Calculated properties

hcp In (P63/mmc) by RPBE => density of electronic states g(E) within roughly 0.2 eV on either side of the Fermi level 0.474 states/eV per atom, mean Fermi velocity ⟨vF⟩ 13.01 10⁵ m/s
cubic ZnS, biaxial ε∥ = +2%, (001) plane by DFT-PBE => average volume per atom 20 Å3/atom; vs experimental value: unstrained ZnS (F-43m): volume = 19.09 Å³/atom (diffraction)